DFT (PBEsol) run on CuAu-ordered GaAlN2, pressure: 16 GPa finished: mean electron effective mass = 0.37 electron masses
DFT (PBEsol) run on Mg4 S4 Te1 Zn1 (space group I-4) finished: bulk modulus = 56 GPa
LAK run on Ge3 Si3 Sn2 (space group Pm) finished: hole mass (harmonic mean over directions) = 0.147 m_e
DFT (PBEsol) run on Ge1 O2 (space group Ima2), uniaxial [100] strain of +2%, laterally clamped finished: lowest optical phonon at the zone centre (negative if imaginary) = 78.80 cm⁻¹, mean electronic relative permittivity = 2.465, long-wavelength refractive index (mean over directions) = 1.570 [observed: unstrained Ge1 O2 (P42/mnm): electronic permittivity 4.4 (along c); unstrained Ge1 O2 (quartz, P3121): refractive index 1.735]